First-principles data

1. BaZrN2 in P4/nmm, (100) surface, 4.1 Å film: GW (G0W0@r2SCAN) theoretical band gap 2.51 eV [measured: bulk BaZrN2 (P4/nmm): band gap = 1.97 eV (polycrystal, optical absorption edge)]
2. Pd$_2$B in Pnnm: BEEF-vdW theoretical band gap 0.00 eV